Computed values

PBE predicts that YTiOs (P4/nmm) has a formation energy of -0.32 eV/atom. r2SCAN gives UO2Cl2 (Pnma) a calculated least direct gap of 2.13 eV. In the lab, MnO2 (P42/mnm) shows a formation enthalpy of -520 kJ/mol (298 K, Kubaschewski thermochemical tables). PBE gives pyrolusite (manganese dioxide) a formation energy of -1.67 eV/atom. r2SCAN+U gives NaAgCrF6 (C2/c) a density of 4.19 g/cm³, an energy above competing phases of 15 meV/atom and a states at Fermi level of 0.14 per eV per atom. r2SCAN+rVV10 predicts that manganese oxyhydroxide (Pmn2_1) has a largest atomic moment of 3.22 μB, a magnetisation of 0.00 T and a lead of parallel spins over the best other order of -60 meV per magnetic atom. r2SCAN predicts that GdPtAs (P6_3/mmc) has a volume of 20.6 Å³/atom. HSE06 predicts that BiBAsO3(BO3) (R3) has a net magnetic moment of 0.00 μB/atom. As measured, KNbO3 (P4mm) has a volume of 12.98 Å³/atom (diffraction). r2SCAN gives rhombohedral potassium niobate a volume of 13.0 Å³/atom.